1. orthorhombic SrY2S3 (Immm, no. 71): r2SCAN-L volume per atom 22.6 Å^3/atom
2. hexagonal Nb3VTe8 (P-6m2, no. 187): r2SCAN+D3(BJ) volume per atom 26.7 Å^3/atom
3. cubic TaMnCoAl (F-43m, no. 216): DFT-HSE06 volume per atom 12.7 Å^3/atom
4. M-carbon (C): DFT-r2SCAN volume per atom 5.9 Å^3/atom [experiment: C (Fd-3m): volume 5.67 Å³/atom (313 K, diffraction)]
5. hcp Ti: DFT-PBEsol volume per atom 16.6 Å^3/atom [experiment: volume 17.66 Å³/atom (diffraction)]
6. monoclinic Ag3InGa2Se6 (C2/m, no. 12): PET-MAD-S 1.6 (machine-learned potential) volume per atom 21.0 Å^3/atom
7. tetragonal TiTa7 (P4/mmm, no. 123): EAM (force field) volume per atom 18.0 Å^3/atom
8. monoclinic C28H22O2S4 (P2_1/c, no. 14), at a pressure of 4 GPa: DFT (LDA) volume per atom 8.5 Å^3/atom [experiment: C28H22O2S4 (P21/c) at ambient pressure: volume 10.96 Å³/atom (173 K, diffraction)]